Simulation summary

PBE+U predicts that Na2PdMnF7 in #74 has a mean atomic volume of 14 Å³/atom.
MACE-MPA-0 (machine-learned potential) predicts that BiTiO3 in #160 has a mean atomic volume of 13 Å³/atom.
PBE predicts that Mg3Zn2S5 in #139 (at 20 gigapascals) has a mean atomic volume of 15 Å³/atom.
SevenNet-l3i5 (machine-learned potential) gives CoAg in #156 ((0001) biaxial strain, ε = -0.5%) a mean atomic volume of 14 Å³/atom.
LDA gives WC-type tantalum nitride ((0001) biaxial strain, ε = +1.5%) a mean atomic volume of 11 Å³/atom. In experiments on unstrained TaN (P-6m2), the volume is 10.78 Å³/atom (diffraction).
PET-OMat-S (machine-learned potential) predicts that La3Al3N2O6 in #8 (+2.4% uniaxial strain parallel to [001]) has a mean atomic volume of 16 Å³/atom.
PBE gives KTaO3 in Pm-3m (+0.8% biaxial strain in the (111) plane) a mean atomic volume of 13 Å³/atom. Experimentally, unstrained KTaO3 (Pm-3m) has a volume of 12.69 Å³/atom (298 K, diffraction).
PBE predicts that hafnium germanate in #115 has a mean atomic volume of 11 Å³/atom. Measurements on HfGeO4 (I41/a) find a volume of 10.34 Å³/atom (diffraction).